Calculated properties

* NbNiAl2 in I-4m2: MACE-MPA-0 (machine-learned potential) cell volume per atom 14.9 A^3/atom
* Mo3Se2STe3, freestanding sheet: r2SCAN meta-GGA (remark: doubtful: the cell and its end members may not have kept one structure) mixing energy relative to isostructural MoSeTe and MoSTe sheets -3.275 meV per atom
* ε-FeSi in P213, (001) surface, 6.7 Å film: rev-vdW-DF2 (remark: doubtful: it includes the strain energy of another functional's geometry) surface formation energy 2.71 J/m²
* ScPO4 in #82: revPBE calculated widest DOS gap near the Fermi level EF 4.929 eV, calculated energy gap between occupied and unoccupied states 4.929 eV; vs experimental value: ScPO4 (I41/amd): optical gap 7.5 eV (powder, exciton peak in VUV luminescence excitation spectrum)
* HfZrSi2O8 in #119, B(Si) center (site 1 of 2), 1 of 6 replaced: DFT (PBEsol) lattice constant a 6.575 angstrom, c-axis length 5.905 angstrom, average of the 4 shortest interatomic distances from the doping site 1.493 angstrom, relative variation of the volume per atom -1.579 %
* GeCr2SiSe6 in R3, sheet, 1 layer: r2SCAN meta-GGA calculated band gap 1.31 eV
* α-GeSe in Pnma, sheet, 2 layers: vdW-DF-cx electron affinity χ 3.65 eV; vs experimental value: GeSe (Pnma): electron affinity 4.27 eV (ionisation energy less the band gap)
* L12 PdNi3: DFT (PBE) near-Fermi-level density of states (DOS, window half-width ≈ 0.4 eV) 1.536 states/eV per atom, spin polarisation in the vicinity of the Fermi level -66.26 %, maximum local spin moment 0.725 μ_B
* magnesium cobalt oxide (Mg4CoO5) in #166: DFT (PBEsol) lattice constant a 2.964 angstrom, c-axis length 36.48 angstrom
* HfPtS4, sheet: r2SCAN meta-GGA electron affinity χ 5.25 eV
* gamma-Y2Si2O7 in P21/c, Zr substituting for Y, 25% Zr: DFT (PBEsol) total spin moment per cell 0.998 μ_B
* InGaSbAs in R3m, (11-20) surface, 4.3 Å film: DFT (PBEsol) E_vac − E_VBM 4.99 eV
* Hf2Zr2S4TeSe3, sheet: DFT (PBEsol) E_vac − E_VBM 5.53 eV
* A15 Nb3Ge in #223, Al(Ge) center, 1 of 8 replaced: DFT (PBE) (remark: doubtful: the average over energy may be far from the value at the Fermi level itself, and can even change the other way) near-Fermi-level density of states (DOS, window half-width ≈ 0.4 eV) 1.087 states/eV per atom
* Na6B2Se5S in #1: r²SCAN+D3(BJ) formation energy per atom -1.01 eV per atom
* Co4Pd intermetallic in #71: EAM (force field) cell volume per atom 12.0 A^3/atom
* Ni3Fe intermetallic in #59, (100) slab, thickness t = 6.1 Å: PET-OMat-S (machine-learned potential) surface formation energy 2.08 J/m²
* Ag in Fm-3m: RPBE+D3 near-Fermi-level density of states (DOS, window half-width ≈ 0.2 eV) 0.274 states/eV per atom, Fermi velocity averaged over the Fermi surface 13.96 10⁵ m/s
* Mo2SeTe3 in Pmn21: HSE06 hybrid DFT calculated band gap 1.14 eV
* TaNb3V2C6 in C2/m: r2SCAN meta-GGA cell volume per atom 10.5 A^3/atom
* tau-Co23B6: MACE-MPA-0 (machine-learned potential) formation energy per atom -0.15 eV per atom
* scandium indium aluminum oxide (ScIn2AlO6) in #146, V(In)^{0} center (site 1 of 2), 40-atom supercell: r2SCAN meta-GGA calculated widest DOS gap near the Fermi level EF 2.470 eV, calculated energy gap between occupied and unoccupied states 0.358 eV
* tantalum lead sulfide (TaPbS2) in #187: DFT-LDA calculated band gap 0.00 eV; vs experimental value: TaPbS2 (P63/mmc): band gap 0 eV (a metal, no gap)
* (010)-oriented 2-MnP4 surface, thickness t = 21.4 Å: DFT (PBE) (remark: doubtful: it includes the strain energy of another functional's geometry) surface formation energy 0.93 J/m²